Computed values

Ba2IrO4 (I4/mmm), (100) surface, 10.0 Å film
functional: HSE03
computed band gap: 0.00 eV
observed: Ba2IrO4 (I4/mmm): band gap = 0.11 eV (film, 295 K, optical absorption edge)